First-principles data

[DFT (r2SCAN)] trigonal ZrTiTlC (P-3m1): formation energy = -0.68 eV/atom
[DFT (r2SCAN)] MgV5H6 (C2/m): formation energy = -0.19 eV/atom
[DFT (r2SCAN)] hexagonal RbKCu4Si2 (P-6m2): formation energy = -0.07 eV/atom
[DFT (r2SCAN)] hexagonal LiCuSb (P6_3mc): formation energy = -0.31 eV/atom
[DFT (PBEsol)] tetragonal Li2CaPd2 (I4/mmm): formation energy = -0.36 eV/atom
[DFT (r2SCAN)] rhombohedral Zr2TiZn3 (R-3m): formation energy = -0.25 eV/atom
[DFT (r2SCAN)] rhombohedral SrHfP2 (R-3m): formation energy = -1.40 eV/atom
[DFT (r2SCAN)] KSn2Br5 (I4/mcm): formation energy = -1.14 eV/atom
[DFT (r2SCAN)] monoclinic Sr4NiPdCu2 (Pm): formation energy = -0.20 eV/atom
[DFT (r2SCAN)] cubic PdSn4 (Im-3m): formation energy = 0.04 eV/atom [experiment: PdSn4 (Ccce): formation enthalpy -135 kJ/mol]
[DFT (r2SCAN)] cubic NaNiH3 (Pm-3m): formation energy = -0.23 eV/atom
[DFT (r2SCAN)] B2 YCd: formation energy = -0.40 eV/atom
[DFT (r2SCAN)] orthorhombic BiGaO3 (Pcca): formation energy = -1.69 eV/atom
[vdW-DF3-opt2] monoclinic TaSeS2 (P2_1/m): formation energy = -0.83 eV/atom
[DFT (r2SCAN)] GaAl (P63/mmc): formation energy = 0.10 eV/atom
[r²SCAN+rVV10] trigonal CaZr2CF4 (P-3m1): formation energy = -3.07 eV/atom
[hybrid DFT (HSE06)] tetragonal Hg2SiTe4 (I-4): formation energy = -0.21 eV/atom
[DFT (r2SCAN)] cubic Li3CuCl4 (Pm-3m): formation energy = -1.65 eV/atom
[DFT (r2SCAN)] RbSm2CuS4 (Cmcm): formation energy = -1.91 eV/atom
[DFT (r2SCAN)] trigonal MgH (P-3m1): formation energy = 0.01 eV/atom
[DFT (r2SCAN)] cubic Pr2CuTl (Fm-3m): formation energy = -0.26 eV/atom
[DFT (r2SCAN)] monoclinic AgHgAuS2 (C2/c): formation energy = -0.19 eV/atom
[DFT (r2SCAN)] MgMnSeS (Pmm2): formation energy = -1.28 eV/atom
[DFT (r2SCAN)] tetragonal CsAu3 (I4_1/amd): formation energy = -0.26 eV/atom
[r²SCANh] LiAlSiS4 (I-4): formation energy = -1.19 eV/atom
[DFT (r2SCAN)] ThRuSi (P4/nmm): formation energy = -0.86 eV/atom
[DFT (r2SCAN)] trigonal K2Nb2WO9 (P3m1): formation energy = -2.63 eV/atom
[r²SCAN+rVV10] hexagonal Li3P (P6_3/mmc): formation energy = -0.79 eV/atom
[r²SCAN+rVV10] cubic In3NbTe4 (I-43m): formation energy = -0.24 eV/atom
[DFT (r2SCAN)] cubic Ni3SnN (Pm-3m): formation energy = -0.01 eV/atom
[DFT-LDA] cubic CaCu (Pm-3m): formation energy = -0.02 eV/atom
[DFT (r2SCAN)] CsCl-type LaCd: formation energy = -0.37 eV/atom